First-principles data

rhombohedral K1 Se2 Ti1 (R3m), (112̄0) facet, 3.7 Å thick layer; GGA-PBEsol; ionization energy: 3.51 eV
Janus SnSSe, isolated sheet, 4 layers thick; SCAN (remark: doubtful); ionization energy: 6.66 eV
rhombohedral Cu1 O1 S1 Y1 (R3m), (112̄0) facet, 9.5 Å thick layer; HSEsol; ionization energy: 4.88 eV
Co1 I2, isolated sheet; GGA-PBE; ionization energy: 5.38 eV
monoclinic S2 Zr1 (P2₁/c), (001) facet, 6.2 Å thick layer; GGA-PBE; ionization energy: 6.53 eV; vs measured: S2 Zr1 (P-3m1): ionisation energy 6.9 eV (single crystal, (001) face, photoemission threshold)
trigonal ordered Si₀.₅Ge₀.₅ (P3m1), (112̄0) facet, hydrogen-terminated film, 8.0 Å thick; LDA; ionization energy: 4.66 eV
S2 Sn1, neutral Sn monovacancy in a sheet, supercell of 36 atoms; HSE06@PBE; ionization energy: 6.72 eV
monoclinic GaAlO₃ (C2/m), (001) facet, 22.2 Å thick layer; HSE06@PBE; ionization energy: 8.01 eV
cubic Ca1 Cl2 (Fm3̄m), (111) facet, 11.5 Å thick layer; SCAN; ionization energy: 7.71 eV
molybdite (MoO₃), isolated sheet, 1-layer-thick film; PBE0@PBE; ionization energy: 9.95 eV; vs measured: MoO3 (Pnma): ionisation energy 9.5 eV
monoclinic Se1 Te11 (C2), (001) facet, 5.9 Å thick layer; revPBE; ionization energy: 4.33 eV
monoclinic ordered InSe₀.₇₅S₀.₂₅ (Cm), isolated sheet, 1-layer-thick film; LDA (remark: doubtful); ionization energy: 6.26 eV
S1 Se5 Sn3, isolated sheet; r²SCAN (remark: doubtful); ionization energy: 6.49 eV
Ga1 Sb1, slab model of the (110) surface, ~9 Å thick, outermost Sb replaced by Bi; GGA-PBEsol; ionization energy: 4.07 eV
tetragonal Li2 Mg1 O4 Zr1 (I4̄m2), (100) facet, 8.4 Å thick layer; GGA-PBEsol; ionization energy: 5.36 eV
orthorhombic Mg3 N1 P1 (Pnma), (100) facet, 8.9 Å thick layer; LDA; ionization energy: 3.26 eV